ScPb2SbO6 (space group P4/mmm)
functional: GGA-PBE
Θ_D (elastic): 426.3 K

trigonal ordered In0.5Ga0.5N (space group P3m1, trigonal)
functional: GGA-PBEsol
heat of formation: -0.22 eV atom⁻¹

hexagonal MoN (space group P6_3/mmc, hexagonal), -2.4% biaxial strain in the (0001) plane, other dimensions held
functional: TPSS
theoretical band gap: 0.00 eV
measured: unstrained MoN (phase not stated): band gap = 0 eV (a metal, no gap)

tetragonal Li2VSe2 (space group P-4m2, tetragonal), +6.75% shear strain between [001] and [100]
functional: LDA
total magnetic moment per atom: 0.59 μB per atom

rhombohedral CdAl2O4 (space group R3m, rhombohedral)
functional: MACE-MPA-0 (machine-learned potential)
lowest optical phonon frequency at Γ (imaginary shown as negative): 90.07 1/cm

orthorhombic ordered Hg0.25Zn0.75Se0.5Te0.5 (space group Pmm2, orthorhombic), +1.5% uniaxial strain along [100], other dimensions held
functional: PBE0@PBE
theoretical band gap: 1.92 eV

orthorhombic Mo2Re (space group Fmmm, orthorhombic), +2% biaxial strain in the (001) plane
functional: GGA-PBEsol
longest Mo bond length in the first coordination shell: 2.748 Å
out-of-plane strain normal to (001): -1.849 %

monoclinic SnSi2CGe2 (space group Cm, monoclinic), -1.2% biaxial strain in the (001) plane
functional: GGA-PBE
E(ε) − E(0): 2.808 meV atom⁻¹
avg. in-plane stress (+ = tension): -1.786 GPa

SnPd4Te5Se5 (space group P3m1)
functional: r2SCAN+rVV10
calculated density: 7.514 g/cm^3
nearest-neighbor distance averaged over all atoms: 2.676 Å
cell parameter a: 3.945 Å
unit-cell edge length c: 25.86 Å
mean bond length between the Sn site and its 6 nearest neighbours: 2.933 Å

monoclinic CdHg5Te6 (space group C2, monoclinic)
functional: MACE-MPA-0 (machine-learned potential)
shear modulus (VRH average): 10.37 GPa
VRH-averaged elastic modulus E: 26.76 GPa
Poisson's ratio ν_H in the Hill approximation: 0.290
longitudinal wave velocity of the polycrystalline aggregate: 2.122 km s⁻¹
transverse sound velocity v_t of the polycrystalline aggregate: 1.155 km s⁻¹
Θ_D (elastic): 119.0 K

InAlPSb (space group R3m)
functional: HSE
theoretical minimum direct energy gap: 0.888 eV

GeSi3O8 (space group C2/m), -0.75% biaxial strain in the (100) plane
functional: SevenNet-l3i5 (machine-learned potential)
volume per atom: 8.3 Å³/atom

trigonal ordered Ga0.5Al0.5P0.5Sb0.5 (space group P3m1, trigonal), +2.25% shear strain between [1-100] and [0001]
functional: GGA-PBEsol
remark: without LO-TO splitting
highest Γ-point phonon frequency: 416 1/cm

Ga5AlN6 (space group P3m1), -1.5% biaxial strain in the (0001) plane
functional: GGA-PBEsol
cell parameter a: 3.123 Å
unit-cell edge length c: 15.58 Å
calculated density: 5.798 g/cm^3
nearest-neighbor distance averaged over all atoms: 1.916 Å
shortest Al–X distance (X in the first shell): 1.891 Å
longest Al bond length in the first coordination shell: 1.899 Å

FeCoPtNi (space group Pmmm), +1.6% biaxial strain in the (001) plane
functional: SCAN
total magnetic moment per atom: 1.56 μB per atom
measured: unstrained Fe0.25Co0.25Ni0.25Pt0.25 (alloy, Fm-3m): saturation moment per atom = 1.464 μB (magnetization isotherm at 50 K)

monoclinic Cr3Te4 (space group C2/m, monoclinic), -3% biaxial strain in the (010) plane
functional: GGA-PBE
volume per atom: 23.8 Å³/atom

cubic ordered HfSn0.75Ge0.25 (space group P-43m, cubic)
functional: GGA-PBEsol
volume per atom: 31.9 Å³/atom

rhombohedral Si7C3 (space group R3m, rhombohedral), +0.75% biaxial strain in the (0001) plane
functional: BLYP
D(E) averaged from about 0.2 eV below to about 0.2 eV above E_F: 0.135 states/eV per atom
avg. in-plane stress (+ = tension): 1.283 GPa

Eu2AgCuSb2 (space group P-6m2)
functional: GGA-PBEsol
total magnetic moment per atom: 2.33 μB per atom

Cu2ZnGeTe4 (space group I-42m), -1% biaxial strain in the (100) plane
functional: r²SCAN
E(ε) − E(0): 1.310 meV atom⁻¹
avg. in-plane stress (+ = tension): -0.749 GPa

trigonal InGa2Sb3 (space group P3m1, trigonal)
functional: GGA-PBEsol
heat of formation: -0.08 eV atom⁻¹

tetragonal RbI3 (space group I4/mmm, tetragonal)
functional: GGA-PBEsol
remark: without LO-TO splitting
highest Γ-point phonon frequency: 131 1/cm

In2GaPAs2 (space group Imm2)
functional: GGA-PBE
cell parameter a: 4.200 Å
unit cell dimension b: 4.220 Å
unit-cell edge length c: 17.96 Å
calculated density: 5.010 g/cm^3
nearest-neighbor distance averaged over all atoms: 2.553 Å
shortest As–X distance (X in the first shell): 2.519 Å

monoclinic CuGaSiO4 (space group Cc, monoclinic), +3% biaxial strain in the (001) plane
functional: r²SCAN
remark: doubtful
hole eff. mass (directional harmonic avg.): 3.881 m0